| Crystal | Space group | System | Functional | Remark | Result | measured |
|---|---|---|---|---|---|---|
| Rb3BAs2 | C2/c, #15 | point defect Ga_{B}, 12.5% Ga | HSE06 | - | computed widest gap near the Fermi level 1.887 eV; computed gap between filled and empty levels 1.887 eV | - |
| Pb5SSe3Te | Cm, #8 | - | GW (G0W0 from r²SCAN) | doubtful: the cells may differ in a second way, such as a distortion that only some of them made, so their differences needn't come from the stated change | computed widest gap near the Fermi level 0.908 eV; computed gap between filled and empty levels 0.908 eV | - |
| CdCN2 | R-3m, #166 | point defect Mo_{Cd}, 1 in 8 | HSE06 | doubtful: the moment doesn't fit the electron count, so bands are partly filled on this k-mesh | computed widest gap near the Fermi level 2.452 eV; computed gap between filled and empty levels 0.000 eV; net spin moment of the cell 2.748 μB; largest spin moment on one atom 2.376 μB | - |
| HfGe3Si2N8 | C2/m, #12 | neutral point defect Hf_{Si}, 28-atom cell | r²SCAN | - | computed widest gap near the Fermi level 1.033 eV; computed gap between filled and empty levels 1.033 eV | - |
| MgCd6ZnSe8 | I-4m2, #119 | neutral point defect H_{i}, 32-atom cell | vdW-DF3-opt2 | - | computed widest gap near the Fermi level 0.529 eV; computed gap between filled and empty levels 0.000 eV | - |
| In6P2As3Sb | P-4m2, #115 | neutral point defect V_{In} (site 2 of 3), 24-atom cell | HSE06 | - | computed widest gap near the Fermi level 0.243 eV; computed gap between filled and empty levels 0.000 eV | - |
| Ga4Se3S | P-6m2, #187 | - | HSE06+D3(BJ) | - | computed widest gap near the Fermi level 1.780 eV; computed gap between filled and empty levels 1.780 eV | - |
| Sr3Bi2Se6 | R-3m | Sn substituting for Bi, 1 in 6 | HSE06+D3(BJ) | doubtful | computed widest gap near the Fermi level 0.361 eV | - |
| Ca2BiI | R-3m | S substituting for I, 1 in 7 | vdW-DF-C09 | - | computed widest gap near the Fermi level 0.960 eV; computed gap between filled and empty levels 0.000 eV | - |
| Bi2Si3O9 | P63/m, #176 | point defect Br_{O} (next to 2 Si), 1 in 18 | HSE06 | - | computed widest gap near the Fermi level 4.342 eV; computed gap between filled and empty levels 0.000 eV | - |
| Ba2MgB2O6 | R-3m, #166 | point defect Cl_{O}, 1 in 24 | HISS | - | computed widest gap near the Fermi level 3.412 eV; computed gap between filled and empty levels 3.334 eV; net spin moment of the cell 1 μB; largest spin moment on one atom 0.153 μB | - |
| RbCuC2 | P42/mmc | neutral C vacancy, 32-atom cell | r²SCAN | - | computed widest gap near the Fermi level 1.596 eV; computed gap between filled and empty levels 1.596 eV | - |
| corundum-type In2O3 | - | point defect Sr_{In}, 1 in 16 | HISS | - | computed widest gap near the Fermi level 3.114 eV; computed gap between filled and empty levels 0.000 eV; net spin moment of the cell 1 μB; largest spin moment on one atom 0.186 μB | undoped In2O3 (corundum (α), R-3c): optical gap 3.7 eV |
| CaV2O6 | C2/m, #12 | point defect Ge_{O} (site 3 of 3), 1 in 18 | HSE06 | doubtful | computed widest gap near the Fermi level 2.643 eV | - |
| Sr2ZrMnO6 | Fm-3m, #225 | point defect N_{O}, 1 in 24 | PBEsol | not the ground state; doubtful | computed widest gap near the Fermi level 0.572 eV | - |
| Mg3Sn2ZnO6 | Pm, #6 | - | r²SCAN | - | computed widest gap near the Fermi level 2.367 eV; computed gap between filled and empty levels 2.367 eV | - |
| GeSi4C5 | C2 | Ga substituting for Ge, 1 in 4 | PBEsol | - | computed widest gap near the Fermi level 0.493 eV; computed gap between filled and empty levels 0.000 eV | - |
| Rb2MnHgCl6 | R-3 | - | HSE06 | not the ground state | computed widest gap near the Fermi level 1.711 eV; computed gap between filled and empty levels 1.711 eV; largest spin moment on one atom 4.553 μB | - |
| MgAg2SiSSe3 | Cm, #8 | - | DD-RSH-CAM | - | computed widest gap near the Fermi level 2.364 eV; computed gap between filled and empty levels 2.364 eV | - |
| Ag2WSe4 | - | Nb substituting for W in a sheet, 1 in 4 | PBEsol | - | computed widest gap near the Fermi level 1.109 eV; computed gap between filled and empty levels 0.000 eV | - |
| SrAl2Se2Te2 | Cccm, #66 | - | B3PW91 | - | computed widest gap near the Fermi level 3.356 eV; computed gap between filled and empty levels 3.356 eV | - |
| rhombohedral Al4C3 | - | point defect Ir_{Al} (4-fold site), 1 in 36 | DD-RSH-CAM | - | computed widest gap near the Fermi level 1.686 eV; computed gap between filled and empty levels 1.686 eV | undoped Al4C3 (R-3m): band gap 2.3 eV (single crystal, optical absorption) |
| Li3CuCl4 | R3m, #160 | neutral point defect V_{Cl} (site 3 of 4), 32-atom cell | HSE06 | doubtful | computed widest gap near the Fermi level 1.522 eV | - |
| InGa2Al2N5 | Imm2 | - | DD-r²SCANH | - | computed widest gap near the Fermi level 3.599 eV; computed gap between filled and empty levels 3.599 eV | - |
| HfAt4 | P-1, #2 | neutral point defect V_{Hf}, 30-atom cell | HISS | - | computed widest gap near the Fermi level 1.603 eV; computed gap between filled and empty levels 1.603 eV | - |
| MgCu2GeTe4 | I-42m, #121 | point defect As_{Te}, 5% As | HSE06 | - | computed widest gap near the Fermi level 0.854 eV; computed gap between filled and empty levels 0.000 eV | - |
| BiSeO3Cl | P212121 | - | r²SCANh | - | computed widest gap near the Fermi level 4.807 eV; computed gap between filled and empty levels 4.807 eV | - |
| Ra2ZnBi2 | C2/c, #15 | neutral point defect V_{Ra}, 30-atom cell | HSE06 | - | computed widest gap near the Fermi level 0.706 eV; computed gap between filled and empty levels 0.000 eV | - |
| InGa5P4As2 | Pm, #6 | point defect Te_{As} (next to 2 Ga and 2 In), 1 in 4 | WC | - | computed widest gap near the Fermi level 0.597 eV; computed gap between filled and empty levels 0.000 eV | - |
| Ag4TeO4S | P213 | Sn substituting for S, 1 in 4 | HSE06 | - | computed widest gap near the Fermi level 1.101 eV; computed gap between filled and empty levels 0.000 eV | - |
| Sn6GeSi5 | P3m1 | - | r²SCAN0 | doubtful | computed widest gap near the Fermi level 0.778 eV; computed gap between filled and empty levels 0.778 eV | - |
| CdTe | - | - | CAM-B3LYP | - | computed widest gap near the Fermi level 3.985 eV; computed gap between filled and empty levels 3.985 eV | band gap 1.4 eV (zincblende) |